Simulation summary

ordered W0.375Mo0.625 (space group Cmm2) (under uniaxial strain of +3.6% in the [100] direction, other dimensions fixed) was studied in r2SCAN meta-GGA, where its density of states within about 0.2 eV of the Fermi level equals 0.561 states/eV per atom, its energy relative to the unstrained cell equals 28.57 meV/atom and its uniaxial stress, positive in tension equals 16.13 GPa.
Pb5C4Ge (space group R3m) was studied in rev-vdW-DF2, where its density equals 8.973 g/cm³, its mean distance to the nearest neighbour equals 2.356 Å, its lattice constant a equals 3.863 Å, its lattice constant c equals 49.68 Å and its mean distance from the Pb site to its first shell of neighbours equals 2.341 Å.
Within MACE-MPA-0 (machine-learned potential), ordered Nb0.5Ta0.5N (space group P-3m1) (remark: without LO-TO splitting) is found to have a highest zone-center phonon frequency of 496 cm⁻¹.
Within HSE06@PBE, InGaS3 (space group R-3) is found to have a calculated band gap of 1.09 eV. In experiments on InGaS3 (P61), the band gap is 2.73 eV (imaging spectroscopic ellipsometry).
ordered Ga0.25Al0.75P (space group Cm) was studied in PBE0, where its calculated smallest direct gap equals 3.343 eV.
Within DFT-LDA, Ge11Sn (space group P3m1) is found to have a formation energy of 0.02 eV per atom.
B1 table salt was studied in GGA-PBE (remark: without LO-TO splitting), where its highest zone-center phonon frequency equals 152 cm⁻¹. When NaCl (Fm-3m) is measured, the highest zone-centre phonon is 164 cm⁻¹ (film, far-infrared transmission).
Within GFN1-xTB (tight binding), zinc-blende BP (space group F-43m) is found to have a bulk modulus of 163 GPa. Experiment gives it a bulk modulus of 169 GPa.
CdMnTe2 (space group Cm) (+1.5% axial strain in the [100] direction) was studied in HSE06 hybrid DFT, where its calculated band gap equals 2.22 eV. In experiments on unstrained CdMnTe2 (alloy, F-43m), the band gap is 2.2 eV (293 K, optical absorption edge).
Sr2RuNbO6 (space group I4/m) was studied in HSE06 hybrid DFT, where its net magnetic moment equals 0.10 μB per atom.
SnGeSi (space group Pmm2) (+0.75% axial strain in the [001] direction) was studied in GGA-PBEsol, where its density of states within about 0.4 eV of the Fermi level equals 0.113 states/eV per atom, its energy relative to the unstrained cell equals 0.319 meV/atom and its uniaxial stress, positive in tension equals 0.480 GPa.
rock-salt InN (space group Fm-3m) was studied in GGA-PBE, where its formation energy equals 0.33 eV per atom. In experiments on InN (P63mc), the formation enthalpy is -4.2 kcal/mol, or -0.0911 eV/atom (298 K).